VCoB3 (Cmcm): calculated and measured properties

Volume: experiment: 7.95 Å³/atom (diffraction) | calculated: r2SCAN meta-GGA 7.7 Å³/atom; r²SCAN+rVV10 7.67 Å³/atom; DFT (PBEsol) 7.63 Å³/atom; DFT (PBE) 7.83 Å³/atom